| formula | symmetry | case | measured | functional | remark | E_vac − E_CBM [eV] |
|---|---|---|---|---|---|---|
| WTiO4 | P2_1/c, #14 | (001)-oriented surface, 9.9-Å-thick slab | - | DFT-PBE | - | 4.66 |
| CdMnTe2 | P3m1, #156 | (11-20)-oriented surface, 4.5-Å-thick slab | - | DFT-PBEsol | not the ground state | 4.20 |
| Sn2SSe | R-3m, #166 | (11-20)-oriented surface, 8.3-Å-thick slab | - | optB86b-vdW | - | 3.91 |
| VSn2S3Se3 | Cm, #8 | two-dimensional (2D) nanosheet, 1L | - | r²SCAN+rVV10 | doubtful | 5.80 |
| CdHg2ZnS4 | Cm, #8 | (010)-oriented surface, 8.2-Å-thick slab | - | DFT-PBE | - | 4.60 |
| diamond-cubic Ge | Fd-3m | (001) surface, 5.7 Å film, hydrogen-capped | - | DFT-PBEsol | - | 3.27 |
| Zn3CdCl8 | R-3m | sheet, 2 layers | - | DFT (LDA) | - | 3.55 |
| chalcopyrite CuAlTe2 | - | (110)-oriented surface, 4.2-Å-thick slab | - | PBE+D3(BJ) | - | 3.67 |
| rock-salt CaO | Fm-3m | (001) surface, 7.2 Å film | CaO (Fm-3m): electron affinity 1 eV | HSE06@PBE | - | 1.06 |
| MgHg2Te3 | I-4m2, #119 | (100)-oriented surface, 6.9-Å-thick slab | - | HSE06@PBE | - | 3.79 |
| HInO2 | Pmn21 | (100) surface, 4.9 Å film | - | DFT (LDA) | - | 4.78 |
| KCuS2 | Cmcm, #63 | (100)-oriented surface, 5.4-Å-thick slab | - | DFT-PBEsol | - | 3.65 |
| Cd2ZnSe3 | I-4m2, #119 | (100)-oriented surface, 4.3-Å-thick slab | - | TPSS | - | 3.62 |
| InGaSe2 | R3m, #160 | two-dimensional (2D) nanosheet, 2 monolayers | - | HSE06@PBE | doubtful | 4.43 |
| zinc-blende CdSe | F-43m | (110) surface, 8.8 Å film | CdSe (wurtzite, P63mc): electron affinity 4.95 eV (300 K) | PBE+D3(BJ) | - | 4.39 |
| B1 RbCl | - | (001)-oriented surface, 16.4-Å-thick slab | RbCl (Fm-3m): electron affinity 0.5 eV (film, photoelectric yield with synchrotron radiation) | DFT-PBE | - | 1.14 |
| Al3Ga5Te2Se2S4 | - | two-dimensional (2D) nanosheet | - | RPBE | doubtful | 3.45 |
| orthorhombic tridymite (SiO2) | C222_1, #20 | (110)-oriented surface, 13.1-Å-thick slab | SiO2 (phase not stated): electron affinity 0.9 eV | PBE+D3 | - | 4.93 |
| Si2N2O | - | (110)-oriented slab, thickness ≈ 9 Å, Sb substituted for the outermost N | - | LAK | - | 4.17 |
| Ge2Si | C2/m, #12 | (100)-oriented surface, d_slab = 12.0 Å, hydrogen termination | - | DFT-PBE | - | 3.47 |
| GeCrTe3 | - | two-dimensional (2D) nanosheet | - | DFT-PBE | - | 4.59 |
| ZnHgSTe | P3m1, #156 | (11-20)-oriented surface, 4.3-Å-thick slab | - | PBE+D3 | - | 3.29 |
| PbGeO3 | C2/m, #12 | (001)-oriented surface, 13.4-Å-thick slab | - | HSE06@PBE | - | 3.96 |
| In5GaTe6 | - | two-dimensional (2D) nanosheet | - | HSE06@PBE | - | 3.55 |
| YAlO3 perovskite | - | (100)-oriented surface, 8.0-Å-thick slab | - | PW91 | - | 2.71 |
| alpha-CsCl | - | (110)-oriented surface, 8.4-Å-thick slab | - | PBE+D4 | - | 1.10 |
| GaBi2SbTe6 | - | two-dimensional (2D) nanosheet | - | PW91 | - | 4.90 |
| α-Ga2O3 | R-3c | (0001) surface, 9.0 Å film | Ga2O3 (β): electron affinity 4 eV (bulk) | HSE06@PBE | - | 3.57 |
| Pb2SnS2Te | P3m1 | (11-20) surface, 6.5 Å film | - | HSE03 | - | 3.81 |
| HfZrS4 | C2/m | sheet, 2 layers | - | HSE06@PBE | - | 4.82 |
| Sr3P4 | Fdd2, #43 | (010)-oriented surface, 8.6-Å-thick slab | - | DFT (r2SCAN) | - | 1.99 |
| 1T-SnSe2 | P-3m1 | sheet, 1 layer | SnSe2 (P-3m1): electron affinity 5.18 eV (n-type) | PBE+D3(BJ) | - | 5.18 |